DFT-LDA run on Sn (Pm-3m) finished: volume = 27 Å³/atom; vs experiment: Sn (I41/amd): volume 27.06 Å³/atom (298 K, diffraction)